Simulation summary

[DFT-r2SCAN] TiMo3Se3Te5 (space group #156): DOS within ~0.4 eV of EF = 0.267 states/eV per atom
[HSE06@PBE] WMoS2Se2 (space group #8), two-dimensional crystal, 3-layer stack: calculated minimum direct energy gap = 1.960 eV [measured: WMoS2Se2 (alloy, P63/mmc): optical gap 1.74 eV (nanostructure, UV-Vis absorbance)]
[PBEsol+D3] Bi2Sb2SeSTe4, two-dimensional crystal (remark: doubtful): CBM depth below vacuum = 4.99 eV
[DFT-PBEsol] CoNi3Pd4 (space group #166), neutral Ni-on-Co antisite, simulation box of 32 atoms: DOS within ~0.4 eV of EF = 1.392 states/eV per atom, spin polarization P close to the Fermi level = -65.91 %, M_tot per cell = 20.9 μ_B, largest atomic spin magnetic moment = 2.071 μ_B
[PBE+D3] ordered InSe0.5S0.5 (space group #160), two-dimensional crystal, 4-layer stack: conduction-band effective mass = 0.17 m_0
[DFT-PBEsol] Sc2AlGa3As6 (space group #157): atomic volume = 24.6 Å^3/atom
[PBE+D3(BJ)] Cd5S3SeTe (11-20) surface (space group #160), thickness t = 6.4 Å (remark: doubtful: it includes the strain energy of another functional's geometry): surface energy per unit area = 0.49 J/m^2
[DFT-PBE] ordered Ta0.25Nb0.75N (space group #44): DOS within ~0.4 eV of EF = 0.197 states/eV per atom